Compound  Space group  Method  Calculated VBM–CBM gap [eV]  experimental value
rhombohedral Pb2PoSe  R-3m, rhombohedral  HSE06  0.6  -
CsH2PO4  Fdd2  DD-r2SCANH with spin-orbit coupling  9.8  -
triclinic TlTaBr5Cl3  P1, triclinic  HSE06  2.7  -
orthorhombic InS  Pbca, orthorhombic  r2SCAN  2.2  InS (orthorhombic, Pnnm): band gap = 1.9 eV
monoclinic AlRhO3  C2/m, monoclinic  r2SCAN  1.8  -
YCuTe2  P21/m  r2SCAN+rVV10  0.6  YCuTe2 (low-temperature trigonal, P-3m1): band gap = 0.6 eV (ceramic)
rhombohedral Cd3ZnGe4O12  R3, rhombohedral  DD-r2SCANH with spin-orbit coupling  4.6  -
orthorhombic YRuB2  Pnma, orthorhombic  r2SCAN+rVV10  0.0  band gap = 0 eV (LuRuB2 type, a metal, no gap)
tetragonal AuO2  P4_2/mnm, tetragonal  r2SCAN  0.0  -
cubic K2CaGeCl6  Fm-3m, cubic  r2SCAN+rVV10  4.0  -
rhombohedral PbV2Cl6  R3, rhombohedral  r2SCAN+rVV10  2.0  -
trigonal CsNaZrI6  P312, trigonal  HSE06  3.0  -
rhombohedral CsLiPb2Te3  R3m, rhombohedral  HSE06  1.9  -
cubic Cs2NaAlH6  Fm-3m, cubic  DD-r2SCANH with spin-orbit coupling  4.6  -
monoclinic K2Zn2O3  P2_1/c, monoclinic  an optimally tuned hybrid with spin-orbit coupling  4.2  -
hexagonal ZrCuGa  P6_3/mmc, hexagonal  r2SCAN  0.0  -
Ca2Cu3Ga  Cm  r2SCAN  0.0  -
orthorhombic MgSe2  Pnnm, orthorhombic  r2SCAN+rVV10  1.5  -
monoclinic Tl2HfS3  P2_1/m, monoclinic  r2SCAN  1.2  -
rhombohedral Tl2SrO2  R-3m, rhombohedral  HSE06  2.4  -
orthorhombic Na2MgSiS4  Pmn2_1, orthorhombic  PBEsol  2.5  -
cubic CaSc2O4  Fd-3m, cubic  r2SCAN  4.3  -
KBrCl4  I4/mcm  HSE06  3.2  -
orthorhombic Ba2IrH5  Pmn2_1, orthorhombic  HSE06  1.3  -